Calculated properties

Measurements on Sn3La5Cl (P63/mcm) find a volume of 30.57 Å³/atom (diffraction). At the r²SCAN level, Sn3La5Cl (space group P6_3/mcm, hexagonal) shows a mean atomic volume of 31.2 A^3/atom.
At the PET-MAD-S 1.6 (machine-learned potential) level, the In_Si defect in NbSiC2 (space group R3m, rhombohedral) (1 in 7) shows a substitutional energy of 1.67 eV.
According to TPSS, the Sb_S defect (site 1 of 5) in zinc sulphide (ZnS) (space group Cm, monoclinic) (1 in 15) (remark: doubtful: the moment doesn't fit the electron count, so bands are partly filled on this k-mesh) has a total spin magnetic moment of the cell of 0.750 μB and a maximum atom-resolved spin moment of 0.174 μB.
According to LDA, the neutral Te_Se defect in Zn2Cd2SeTe3 (space group Pmm2, orthorhombic) (32-atom cell, from the pure elements) (remark: doubtful: it includes the strain energy of another functional's geometry) has a formation enthalpy of 0.17 eV.
At the r²SCAN+D3(BJ) level, the neutral V_Nb defect in WNbSe4 (space group P-6m2, hexagonal) (24-atom cell, from the pure elements) shows a formation enthalpy of 4.51 eV.
According to PBEsol, VTiSi4(010) (space group Amm2, orthorhombic) (3.5 Å film) has an electron work function of 4.58 eV.
At the rev-vdW-DF2 level, Li3CsS2 (space group P-3m1, trigonal) shows a directional harmonic mean hole mass ⟨1/m_h*⟩⁻¹ of 2.729 m_e.
According to LDA, a (010)-oriented film of In2Pd (about 7 Å thick ({100} on the underlying tetragonal axes)) (remark: doubtful) has an electronic density of states near the Fermi level (within about 0.2 eV) of 0.343 states/eV per atom.
At the PBEsol level, the neutral S_Zr defect in a sheet of zirconium disulfide (ZrS2) (36-atom cell) (remark: doubtful) shows an E_vac − E_CBM of 5.17 eV.
At the LDA level, Zn2MgO3 (space group C2/m, monoclinic) shows a unit-cell edge length a of 9.387 Å, a b-axis lattice constant of 4.199 Å, a lattice parameter c of 5.938 Å, a calculated density of 6.072 g/cm³, an average nearest-neighbor distance of 2.091 Å and a conventional unit-cell parameter β of 108.4 degrees.
Measurements on SiO2 (quartz, P3121) find a mean surface energy of 0.78 J/m² (powder). According to PBE, α-quartz silica(0001) (space group P3_121, trigonal) (7.3 Å film) has a surface energy σ of 2.24 J m⁻².
According to LDA, a (010)-oriented surface of HZO (HfZrO4) (space group Pc, monoclinic) (5.2 Å film) (remark: doubtful: the cells may differ in a second way, such as a distortion that only some of them made, so their differences needn't come from the stated change) has an E_vac − E_CBM of 3.84 eV.
According to PBE, the Y_Zr defect in tetragonal zirconium trialuminide (25% Y) has an electronic density of states near the Fermi level (within about 0.4 eV) of 0.290 states/eV per atom.
At the optB88-vdW level, a neutral H interstitial in NbMoSe4 (space group P-3m1) (36-atom cell, from the pure elements) (remark: doubtful: it includes the strain energy of another functional's geometry) shows a formation enthalpy of 0.86 eV.
According to PBEsol+D3, Cu4OSe(110) (space group P-43m, cubic) (13.2 Å film) (remark: doubtful: it includes the strain energy of another functional's geometry) has a surface energy σ of 0.22 J m⁻².
At the PET-OMat-S (machine-learned potential) level, the Mn_W defect (site 1 of 2) in tungsten mononitride (WN) (space group P6_3/mmc, hexagonal) (1 in 16) shows a substitutional energy of -0.53 eV.
At the MACE-MPA-0 (machine-learned potential) level, N substituting for B in AlB2-type HfB2 (space group P6/mmm) (under +1.6% of biaxial strain in the (0001) plane, 1 in 16) shows a substitutional energy of 2.31 eV.
At the PBE+D3(BJ) level, a sheet of Hf2ZrSe6 (space group C2/m) (2 layers) shows an E_vac − E_CBM of 5.10 eV.
In the lab, LaGaO3 (perovskite, Pnma) shows a density of 7.208 g/cm³ (from unit-cell volume). According to PBEsol, LaGaO3 (space group Imma) has a unit-cell edge length a of 5.466 Å, a b-axis lattice constant of 7.734 Å, a lattice parameter c of 5.531 Å, a calculated density of 7.290 g/cm³, an average nearest-neighbor distance of 2.054 Å and an average distance from Ga to its 6 nearest neighbors of 1.975 Å.
At the r²SCAN+rVV10 level, the neutral S_Sn defect (next to 6 S) in Sn2S3Te (space group P3m1, trigonal) (24-atom cell, from the pure elements) (remark: doubtful: it includes the strain energy of another functional's geometry) shows a formation enthalpy of 3.24 eV.
According to PBE, a (100)-oriented surface of aluminum tantalate (AlTaO4) (space group C2/m, monoclinic) (5.8 Å film) has an E_vac − E_CBM of 3.24 eV.
At the SevenNet-l3i5 (machine-learned potential) level, the neutral V_Zn defect in ZnMg3O4 (space group R-3m, rhombohedral) (32-atom cell, from the pure elements) shows a formation enthalpy of 4.62 eV.
At the r²SCAN level, the neutral V_Ti defect in a sheet of TiSTe (under +1% of biaxial strain in its plane, 36-atom cell, from the pure elements) (remark: doubtful: it includes the strain energy of another functional's geometry) shows a formation enthalpy of 4.28 eV.
In experiments on TiO2 (phase not stated), the electron affinity is 4.1 eV (from conduction band minimum versus vacuum). At the r²SCAN level, baddeleyite-type titanium dioxide(001) (space group P2_1/c, monoclinic) (5.0 Å film) shows an E_vac − E_CBM of 4.63 eV.
At the PBEsol level, the (11-20) surface of MnFeTe2 (space group P-3m1) (4.1 Å film) shows a magnetic moment of 1.51 μ_B/atom.
According to PBEsol, Mg3As2P4 (space group P-43m, cubic) has an electronic density of states near the Fermi level (within about 0.4 eV) of 0.284 states/eV per atom.
At the PBEsol level, AgLi (space group R-3m, rhombohedral) (remark: doubtful: it includes the strain energy of another functional's geometry) shows an enthalpy of formation of -0.12 eV/atom.
According to PBEsol, Na6B2Se5S (space group P1) has a mean atomic volume of 22.8 A^3/atom.
At the PET-OMat-S (machine-learned potential) level, CuCoGe2 (space group Pmn2_1, orthorhombic) shows an enthalpy of formation of -0.05 eV/atom.
According to PBEsol, PtNi2Al3 (space group Cmmm) has a unit-cell edge length a of 4.120 Å, a b-axis lattice constant of 12.30 Å, a lattice parameter c of 2.994 Å, a calculated density of 8.608 g/cm³, an average nearest-neighbor distance of 2.500 Å and a separation of the closest pair of atoms of 2.486 Å.
At the PBEsol level, Al2GaInP4(010) (space group Cm, monoclinic) (7.9 Å film) shows an E_vac − E_CBM of 4.26 eV.
At the SevenNet-0 (machine-learned potential) level, GeSi3 (space group P2_1/m, monoclinic) shows a mean atomic volume of 21.3 A^3/atom.